Computed values

MACE-MPA-0+D3(BJ) (machine-learned potential) gives trigonal ZnMgO2 (space group #156) (ordering with P3m1 symmetry, 17% of pairs unlike) a mean atomic volume of 12.0 Å³/atom.
PBEsol gives monoclinic ZrGeSiO6 (space group #3) (10 GPa) (remark: doubtful) a reciprocal of the direction-averaged inverse hole effective mass of 2.923 mₑ.
RPBE predicts that a nanosheet of GeTe (both in-plane lattice constants changed by -1.5%) has a calculated lowest direct bandgap of 0.925 eV.
vdW-DF-C09 predicts that alpha-TiNBr (-1.5% uniaxial strain parallel to [001]) has a mean atomic volume of 17.4 Å³/atom. In the lab, unstrained TiNBr (Pmmn) shows a volume of 18.26 Å³/atom (diffraction).
rev-vdW-DF2 gives hexagonal WNbSe4 (space group #187) (biaxial ε∥ = +1.2%, (0001) plane) a mean atomic volume of 22.1 Å³/atom.
LDA predicts that monoclinic YSc2N3 (space group #12) (constrained to the Sc2InN3 lattice) has a mean density of states in a window of roughly ±0.4 eV centred on EF of 0.046 states/eV per atom.
LDA predicts that trigonal Ge2Sn (space group #164) has a mean density of states in a window of roughly ±0.2 eV centred on EF of 0.067 states/eV per atom.
PBE gives rhombohedral Mg2SSe (space group #160) a mean atomic volume of 24.9 Å³/atom.
LDA gives rhombohedral Hg2AsI (space group #160) a softest optical mode frequency at q = 0 (negative if unstable) of 18.82 cm-1.
PBEsol predicts that TaNbP2 (space group Pc) has a minimum first-shell coordination distance d_min of Nb of 2.513 Å and a longest Nb bond length in the first coordination shell of 2.525 Å.
RPBE+SOC predicts that a nanosheet of Ti3Se4Te2 (remark: doubtful) has a WF of 5.28 eV.
r²SCAN predicts that Ga2AlBP4 (space group Cm) has a reciprocal of the direction-averaged inverse hole effective mass of 0.266 mₑ.